Calculated properties

At the r2SCAN+U level, σ-nickel pyrophosphate (space group P2_1/c) (remark: not an altermagnet) shows a maximum spin polarization of the current over all directions of 0.00 %, a largest altermagnetic splitting between spin-up and spin-down bands of 0.00 eV and an average altermagnetic spin splitting of 0.000 eV. According to the RPA on the spins' coupling (on r2SCAN+U's orbitals), α-manganese dioxide (u: 2.0) has a FM stabilisation energy in the random-phase approximation (RPA) of -37 meV per magnetic atom and a RPA superexchange coupling across one anion of -9.3 meV. According to r2SCAN, ZrSnO4 (space group Cmmm) has a mean discharge potential against lithium with a lower cut-off of 1.5 V of 1.82 V, a Li storage capacity down to 1.5 V of 326 mAh/g, a volume change on Li uptake down to 1.5 V of 56 % and a maximum relative contribution of tin reduction to the capacity of 100 %. At the r2SCAN+rVV10 level, a gallium(II) sulfide(0001) slab (space group R-3m) shows a VBM depth below vacuum of 6.1 eV. Experimentally, GaS (P63/mmc) has an ionisation energy of 6.5 eV (ultraviolet photoemission in ultrahigh vacuum). According to PBEsol+DMFT at 600 K with a fixed double counting, paramagnetic, Pm2RuGa3 (space group P63/mmc) (remark: 4f levels left out; 4f moments left out) has a computed paramagnetic-phase band gap from dynamical mean-field theory of 0.0 eV, a ratio of the DMFT effective mass to the band mass of 1.04, a γ_DMFT per f.u. of 5.6 mJ/(mol K²), a DMFT local moment μ_loc (instantaneous) of 1.505 μ_B and a local magnetic moment at long times in dynamical mean-field theory of 0.05 μ_B. According to r2SCAN, Ta2NbC2 (space group C2/c) has a shear modulus G of 142 GPa and a Young's modulus E of 359 GPa. According to r2SCAN, Ni2PdP (space group Cmcm) has a bulk elastic modulus of 201 GPa. According to r2SCAN, Hf2Ni3Si (space group P63/mmc) has a bulk elastic modulus of 192 GPa. According to PBEsol, Cr5B3 (space group I4/mcm) has a bulk elastic modulus of 314 GPa. According to HSE06, InGaAsP (space group R3m) has a computed bandgap of 1.1 eV. At the r2SCAN level, Hf3ZrZnGa11 (space group P4mm) shows a shear modulus G of 74 GPa and a Young's modulus E of 182 GPa. At the r2SCAN+U level, Y2CuGe4O12 (space group P-1) shows a computed bandgap of 2.6 eV. According to derived from diffusion Monte Carlo on cohesion (with LDA's fixed nodes) and from the RPA on formation and cohesion (on r2SCAN's orbitals), Ba2O(SO4) (space group I4/mcm) has a RPA underestimation of the cohesive energy of 0.23 eV/atom. At the r2SCAN level, kotoite-type cadmium orthoborate shows a net spin moment of 0.0 μ_B/atom. According to r2SCAN, Mn11Pd21 (space group P4/mmm) has a maximum local moment m_max of 4.26 μ_B, a μ_0M_s of 0.52 T, a modulus of the electron spin polarization P(E_F) of 16 % and a lowest energy among non-FM spin configurations, referenced to FM of -91 meV per magnetic atom. In experiments on Mn11Pd21 (P4/mmm), the ordered moment is 4 μB (for Mn, neutron diffraction). At the diffusion Monte Carlo on cohesion (with LDA's fixed nodes) level, Mg2(BO3)F (space group Pnma) shows a cohesive energy E_coh from diffusion quantum Monte Carlo of 5.74 eV/atom. At the r2SCAN level, ErPtSi (space group Pnma) shows a bulk elastic modulus of 147 GPa. According to r2SCAN+rVV10, CaAgSb (space group Pnma) has a shear modulus G of 29.5 GPa and a Young's modulus E of 76 GPa. At the r2SCAN+rVV10 level, YAs3Te6 (space group P21/m) shows a shear modulus G of 16 GPa and a Young's modulus E of 41 GPa. According to r2SCAN, ErNiAl4 (space group Cmcm) has a crystallographic density D_x of 5.51 g/cm^3, an E_compound − E_competing phases of -1 meV per atom and a total density of states (TDOS) at E_F of 0.31 per eV per atom. According to r2SCAN, NaTa3N5 (space group Cmcm) has a volume of 12 Å3/atom. Measurements on NaTa3N5 (Cmcm) find a volume of 11.69 Å³/atom (diffraction). At the r2SCAN+rVV10 level, In2AlAsSe2S (space group Cm) shows a crystallographic density D_x of 4.58 g/cm^3 and a cohesive energy per atom of 3.61 eV/atom. At the r2SCAN level, FeGa2Se4 (space group P-42m) shows a bulk elastic modulus of 47 GPa. According to r2SCAN+rVV10, chalcopyrite lithium indium telluride has a formation energy per atom of -0.7 eV/atom.